First-principles data

Formula; Space group; System; measured; Theory; Remark; Computed band gap [eV]
MgSiN2(11-20); P3m1, No. 156; 4.7 Å thick; bulk MgSiN2 (Pna21): band gap = 5.6 eV (X-ray emission and absorption); HSE06@PBE; -; 2.8
zirconium titanium oxide ZrTiO4; I-4m2, No. 119; -; ZrTiO4 (alloy, Pbcn): band gap = 3.65 eV (diffuse reflectance at room temperature); PBE; -; 2.2
Sn3Ge3SeS2Te3(010); Cm, No. 8; 6.2 Å thick; -; HSE06@PBE; -; 0.9
indium gallium aluminum sulfide InGaAl2S6; Cm, No. 8; (010) face, 5.5 Å thick; -; PBE; -; 1.8
hafnium zirconium nitride Hf5ZrN6; P-62m, No. 189; (10-10) face, 9.5 Å thick; -; PBE; -; 0.0
Zn5S2Se2Te(100); I-4m2, No. 119; 8.1 Å thick; -; AM05; -; 1.8
wurtzite GaAs; P63mc; (10-10) surface, 3.5 Å film; bulk GaAs (phase not stated): band gap = 1.5 eV (onset of fitted square-root DOS curve after zero-loss subtraction, EELS); PBE0@PBE; -; 3.1
Cd3MgSSeTe2; Pmm2, No. 25; -; -; HSE03; -; 1.5
CoCu2; P-3m1; (0001) surface, 12.7 Å film; -; PBE; -; 0.0
cubic Rb2S(111); -; 18.1 Å thick; -; HSE06@PBE; -; 2.7
tungsten molybdenum nitride WMoN2; Imm2, No. 44; (100) face, 5.7 Å thick; -; r2SCAN; -; 0.0
tin germanide SnGe; Pmma, No. 51; (001) face, slab thickness 12.5 Å, H-passivated; -; r2SCAN; doubtful: so small a gap may close between the k-points; 0.0
intermetallic Co2Cu2In3Al3; Pm, No. 6; -; -; LAK; -; 0.0
Ca3Hg2; P4/mbm; (100) surface, 12.6 Å film; -; PBE; -; 0.0
Si3Ge2Sn(010); Imm2, No. 44; slab thickness 8.1 Å, H-passivated; -; HSE06@PBE; -; 1.5
vanadium niobium sulfide VNbS4; Pm, No. 6; -; -; PBE+D3(BJ); -; 0.0
TaSiAs; P4/nmm; (100) surface, 8.7 Å film; -; r2SCAN+rVV10; -; 0.0
indium aluminum phosphide In2AlP3; I-4m2, No. 119; (100) face, 4.1 Å thick; -; HSE06@PBE; -; 2.5
zinc-blende BP(110); F-43m, No. 216; 8.0 Å thick; bulk BP (F-43m): band gap = 2.0 eV (300 K); PBE; -; 0.6
indium gallium oxide InGaO3; R32, No. 155; -; InGaO3 (β-Ga2O3 type, C2/m): band gap = 3.3 eV (approximate); HSE06; -; 3.3
hafnium titanium germanide HfTiGe2; Amm2, No. 38; (010) face, 7.6 Å thick; -; PBEsol; -; 0.0
magnesium zinc oxide Mg4ZnO5; Immm, No. 71; (001) face, 14.8 Å thick; -; PBE; -; 2.0
Zn2Mg2S3Se; P3m1, No. 156; -; -; WC; -; 2.0
In4AlP3Sb2; R3m; (11-20) surface, 8.6 Å film; -; PBE0; -; 2.3
B1 CsI(110); -; 5.4 Å thick; bulk CsI (phase not stated): band gap = 6.2 eV (Tl-activated, approximate); PBEsol; -; 3.9
double perovskite AlNaK2H6; -; -; -; PBEsol+D3(BJ); -; 2.5
Al5PAs4(11-20); R3m, No. 160; 4.0 Å thick; -; HSE06; -; 2.7
InSbTe3; -; sheet; -; PBE; -; 0.3
magnesium copper oxide MgCuO2; I41/amd, No. 141; -; -; LDA; -; 0.0
stibnite Sb2S3; Pnma; sheet, 3 layers; bulk Sb2S3 (orthorhombic stibnite, Pnma): band gap = 1.7 eV (single crystal, optical absorption); HSE06@PBE; -; 1.9
ReMoS2Te2; Cm, No. 8; 2D sheet, 1 monolayer; -; PBE; -; 0.0
rock-salt LuN; -; -; band gap = 1.6 eV (rock-salt); HSE06; -; 1.1